Simulation summary

* Hg7InS6Cl5 (P-1): vdW-DF2 formation energy -0.43 eV per atom
* cubic Laves phase PrPt2: rev-vdW-DF2 formation energy -1.05 eV per atom
* CsDyCdSe3 (Cmcm): vdW-DF2 formation energy -1.41 eV per atom
* double perovskite Ba2NiWO6: r2SCAN+D4 formation energy -2.66 eV per atom
* RbPSe6 (Pca21): rVV10 formation energy -0.32 eV per atom
* manganosite (MnO): r2SCANh formation energy -2.01 eV per atom; vs measured: formation enthalpy = -92 kcal/mol (manganosite, 298 K)
* rock-salt KH: PET-OMat (a learned potential that was trained on PBE), at its own relaxed structure and not DFT's formation energy -0.20 eV per atom; vs measured: formation enthalpy = -58 kJ/mol, or -0.301 eV/atom (cubic)
* NbIr (P4/mmm): r2SCAN+rVV10, corrected for spin-orbit coupling formation energy -0.58 eV per atom
* alpha-NaSbS2: r2SCANh formation energy -0.81 eV per atom
* MnI2 (P-3m1): BEEF-vdW formation energy -0.57 eV per atom; vs measured: formation enthalpy = -243 kJ/mol, or -0.84 eV/atom (298 K)
* ScAu (Pm-3m): r²SCAN formation energy -0.85 eV per atom; vs measured: formation enthalpy = -152 kJ/mol
* SiP2O7 (Pa-3): vdW-DF2 formation energy -2.24 eV per atom
* LaSbS2Br2 (P21/c): PBE+D3 formation energy -1.36 eV per atom
* Heusler Ni2NbGa (Fm-3m): r²SCAN formation energy -0.36 eV per atom
* tetragonal scheelite BiVO4 (I41/a): vdW-DF-cx formation energy -2.06 eV per atom
* SrCd2Sb2 (P-3m1): BEEF-vdW formation energy -0.52 eV per atom
* berthierite (FeSb2S4) (Pnma): BLYP (remark: it relaxed far from the starting structure) formation energy -0.23 eV per atom; vs measured: formation enthalpy = -256.2 kJ/mol, or -0.3793 eV/atom (298.15 K, critical compilation of equilibrium and calorimetric data)
* AgCd2GaS4 (Pmn21): HSE formation energy -0.70 eV per atom
* Pb4Ga4GeS12 (P-421c): GGA-PBE formation energy -0.60 eV per atom
* Zn2SiO4 (R-3): HSE06+D3 formation energy -2.18 eV per atom; vs measured: formation enthalpy = -1636.7 kJ/mol, or -2.4233 eV/atom (298 K)
* YCrO4 (I41/amd): BEEF-vdW formation energy -2.67 eV per atom
* orthorhombic Ba2SiO4 (Pnma): r2SCANh formation energy -3.28 eV per atom; vs measured: formation enthalpy = -2284.9 kJ/mol, or -3.383 eV/atom (298 K)
* LuCoC2 (Amm2): LAK formation energy -0.17 eV per atom
* LiMnPO4 (Pnma): r2SCAN+U formation energy -2.53 eV per atom